Calculated properties

| Formula | Space group | Case | Functional | Remark | E_vac − EF [eV] | experimental value |
|---|---|---|---|---|---|---|
| MoIr₂(100) surface | Pnma, No. 62 | 9.5 Å thick film | GAM | - | 4.71 | - |
| Ir₈Rh(100) surface | I4/mmm, No. 139 | 4.1 Å thick film | HSE06 hybrid DFT | - | 4.44 | - |
| Sr₃MgIn(001) surface | Cmcm, No. 63 | 8.7 Å thick film | r2SCAN meta-GGA | - | 2.94 | - |
| AlGeP(11-20) surface | P3m1, No. 156 | 5.9 Å thick film | TM | - | 5.05 | - |
| Ag₂Cu₅(001) surface | I4/mmm, No. 139 | 11.9 Å thick film | HSE12s | doubtful: the k-mesh, or the interpolation on it, may be too coarse | 4.14 | - |
| Pd₆Cu₅Ge | - | (010) slab, ~13 Å thick, indexed on the ordered crystal's axes, outermost Cu replaced by Ag | DFT (PBEsol) | - | 4.82 | - |
| SrMnSb₂(100) surface | P4/nmm, No. 129 | 4.4 Å thick film | SCAN+rVV10 | not the ground state; doubtful | 4.01 | - |
| AuAsTe(100) surface | C2/m, No. 12 | 11.8 Å thick film | DFT-LDA | - | 4.82 | - |
| D024 TiPt₃(0001) surface | P6₃/mmc, No. 194 | 11.2 Å thick film | HSE06 hybrid DFT | - | 5.34 | TiPt3 (Pm-3m): work function = 5.02 eV (single crystal, (111) face, ultraviolet photoelectron spectroscopy) |
| Ni₃Sn₂(10-11) surface | R-3m, No. 166 | 13.2 Å thick film | r2SCAN meta-GGA | - | 4.53 | - |
| SnO | - | N substituting for O in a sheet, 5.56% N | DFT-LDA | - | 5.25 | - |
| D022 MoNi3 | I4/mmm | (100) surface, 7.1 Å film | HSE06 hybrid DFT | - | 4.82 | - |
| La₃Co₂Si₂N₃(100) surface | I4/mmm, No. 139 | 5.7 Å thick film | HSE06 hybrid DFT | - | 2.85 | - |
| CuSnBiTe₃(100) surface | P2₁/m, No. 11 | 9.0 Å thick film | HSE06 hybrid DFT | - | 4.35 | - |
| Ca6Mg5Al | Immm | (001) surface, 8.2 Å film | MVS | - | 3.27 | - |
| Hf3N2 | R-3c | (10-11) surface, 4.6 Å film | DFT-LDA | doubtful | 2.94 | - |